Calculated properties

At the DFT (PBEsol) level, GaBN2 (space group #160) shows a minimum optical phonon frequency ω_min at the Γ point (imaginary modes negative) of 260.0 cm^-1, an average electronic part of the relative permittivity of 5.444, a long-wavelength refractive index n∞ averaged over polarisation directions of 2.333 and a Δn (ne − no) of 0.052.
According to PBE+D4, low quartz (SiO2) ((0001) biaxial strain, ε = +1%) has an atomic volume of 12.9 Å^3/atom. As measured, unstrained SiO2 (P3121) has a volume of 12.56 Å³/atom (diffraction).
According to PBE+D3(BJ), ordered CdS0.5Se0.5 (space group #156) ((0001) biaxial strain, ε = +2.25%) has an atomic volume of 27.5 Å^3/atom.
According to AM05, NaVS2 (space group #164) has a D(E) averaged from about 0.2 eV below to about 0.2 eV above EF of 1.064 states/eV per atom, an average electron speed at the Fermi level of 0.863 10⁵ m/s, a spin polarisation near the Fermi level of 96.56 % and a maximum spin magnetic moment on a single atom of 1.812 Bohr magnetons.
According to HSE06 hybrid DFT, a 2D form of PbO has a calculated min. direct gap of 3.398 eV.
According to AM05, ordered Hf0.25Ti0.75N (space group #65) ((001) biaxial strain, ε = +2%) has a calculated Eg of 0.00 eV.
According to DFT (PBEsol), Mn2CoNi (space group P4/mmm) (+2.4% shear strain between [100] and [001]) has an average nearest-neighbor distance of 2.438 Å, a shortest Ni–X distance (X in the first shell) of 2.458 Å and a distance from nickel to the furthest atom in its first coordination sphere of 2.498 Å.
According to DFT-LDA, VMo3N2 (space group C2/m) has a D(E) averaged from about 0.4 eV below to about 0.4 eV above EF of 0.565 states/eV per atom.
At the DFT (PBE) level, Ru3Co6Ag5 (space group #156) (remark: doubtful: it includes the strain energy of another functional's geometry) shows a heat of formation of 0.30 eV/atom.
At the DFT-LDA level, ordered CdS0.5Te0.5 (space group #115) shows a minimum optical phonon frequency ω_min at the Γ point (imaginary modes negative) of 40.62 cm^-1.
At the GW (G0W0 from PBE) level, InAlN2 (space group P3m1) (at 5 GPa) shows a calculated Eg of 2.03 eV. In the lab, Al0.5In0.5N (alloy, wurtzite, P63mc) shows an optical gap of 2.56 eV (film, sputtered on sapphire, degenerate n-type 10^20-10^21 cm-3, Burstein-Moss shifted).
According to DFT (PBE), NiPt (space group #164) has an atomic volume of 13.8 Å^3/atom.
At the HSE06+D3(BJ) level, GaBNAs (space group P-6m2) (at 2 GPa) shows a calculated Eg of 0.00 eV.
According to MEAM (force field), MnCoNi2 (space group Pmmm) (-1.6% uniaxial strain along [100]) has an E(ε) − E(0) of 1.991 meV/atom and a uniaxial stress (+ tensile, − compressive) of -3.615 GPa.
At the DFT (PBE) level, CrAsO4 (space group #82) (remark: without LO-TO splitting) shows a highest phonon wavenumber at q = 0 (without LO–TO splitting) of 781 cm^-1.
At the r2SCAN+rVV10 level, FeNiO2 (space group #123) ((001) biaxial strain, ε = -1.5%) shows a D(E) averaged from about 0.2 eV below to about 0.2 eV above EF of 0.637 states/eV per atom, an average electron speed at the Fermi level of 1.494 10⁵ m/s, a spin polarisation near the Fermi level of -99.99 % and a maximum spin magnetic moment on a single atom of 3.790 Bohr magnetons.